Compound, Space group, Case, measured, Method, Result
CuFe6H2In, "Fm-3m, #225", -, -, r2SCAN meta-GGA, largest atomic magnetic moment 2.44 Bohr magnetons; net magnetization 1.67 T; spin polarization ratio at the Fermi energy (absolute value) 29 %; energetic preference for ferromagnetism over the lowest-lying alternative ordering 154 meV per magnetic atom
Cu2O4Ra, "Cmmm, #65", -, -, r2SCAN meta-GGA, density 5.72 g/cc; atomisation energy per atom 4.31 eV/atom
B2H7Na, "C2, #5", -, -, r2SCAN meta-GGA, density 0.97 g/cc; decomposition energy (negative if stable) 47 meV per atom; atomisation energy per atom 3.21 eV/atom
GeO4Sr2, "P2_1/c, #14", -, -, r2SCAN meta-GGA, magnetic moment 0.0 Bohr magnetons per atom
CuK4O4, "Cm, #8", -, -, r2SCAN meta-GGA, ΔE_f -1.2 eV/atom
F6MnNaTl2, "I4/mmm, #139", -, -, r2SCAN+U, density 6.59 g/cc; decomposition energy (negative if stable) -33 meV per atom
GeHgTe4Tl2, "I-42m, #121", -, -, r2SCAN meta-GGA, density 7.53 g/cc; decomposition energy (negative if stable) -5 meV per atom
AgIn3Sm2, "P3m1, #156", -, -, DFT (PBEsol), PBEsol E_g of the non-f bands at the Hubbard-I valence 0.0 eV
Ge2Nb3, "P4/mbm, #127", -, -, r2SCAN meta-GGA, average volume per atom 17 Å³ per atom
CrTe, "P-3m1, #164", -, "CrTe (NiAs type, P63/mmc): ordered moment = 2.45 μB (for Cr); CrTe (hexagonal pyrrhotite structure, P63/mmc): saturation magnetisation = 0.31 T (298 K)", r2SCAN+rVV10, largest atomic magnetic moment 3.73 Bohr magnetons; net magnetization 0.80 T; spin polarization ratio at the Fermi energy (absolute value) 100 %; energetic preference for ferromagnetism over the lowest-lying alternative ordering 25 meV per magnetic atom
InNi2O6Sb, "R3, #146", -, -, r2SCAN meta-GGA, density 6.77 g/cc; decomposition energy (negative if stable) 0 meV per atom; atomisation energy per atom 4.63 eV/atom
P2S6Sn, "R3, #146", -, -, DD-r2SCANH with spin-orbit coupling, E_g^dir − E_g (DD-r2SCANH) 0.19 eV
As3Sr, "C2/m, #12", -, -, r2SCAN+rVV10, average volume per atom 25 Å³ per atom
Li2Mo3F12, P21/c, -, -, r2SCAN+U, density 4.02 g/cc
Ag2NbO6Ru, "C2, #5", -, -, HSE06 hybrid DFT, average volume per atom 14 Å³ per atom
EuNBr, C2/m, -, -, r2SCAN meta-GGA, magnetic moment 0.0 Bohr magnetons per atom
AgBi2K5, "R-3m, #166", -, -, r2SCAN+rVV10, average volume per atom 38 Å³ per atom
NbRu2Sn, "Fm-3m, #225", -, -, DFT (PBE), density 10.52 g/cc; decomposition energy (negative if stable) -38 meV per atom; atomisation energy per atom 6.13 eV/atom; DOS(E_F) 1.27 per eV per atom
β-ClNZr, -, "gap: HSE06, wavelength: 589, thickness: 500", -, "r2SCAN+rVV10 with independent particles and HSE06's gap, at 589 nm", real part of the refractive index at 589 nm (provided the direct gap exceeds the photon energy) 2.39; birefringence at 589 nm (if below the direct band gap) 0.143
GaRh, "P6_3/mmc, #194", -, GaRh (Pm-3m): volume = 13.55 Å³/atom (diffraction), r2SCAN meta-GGA, average volume per atom 15 Å³ per atom
Br3INb, "C2/m, #12", -, -, HSE06 hybrid DFT, theoretical E_g^dir 1.85 eV
CaLuNi3Si5, "Ima2, #46", -, -, DFT (PBE), density 5.87 g/cc; decomposition energy (negative if stable) -13 meV per atom; atomisation energy per atom 4.99 eV/atom; DOS(E_F) 0.21 per eV per atom
Na2O3Zn2, "P2_1/c, #14", -, volume = 12.91 Å³/atom (diffraction), the RPA on the volume (on PBEsol's orbitals), equilibrium volume V_0 within the random phase approximation (RPA) 12.96 Å³ per atom
F4PdSr, "P4_2/mmc, #131", -, -, r2SCAN+rVV10, average volume per atom 17 Å³ per atom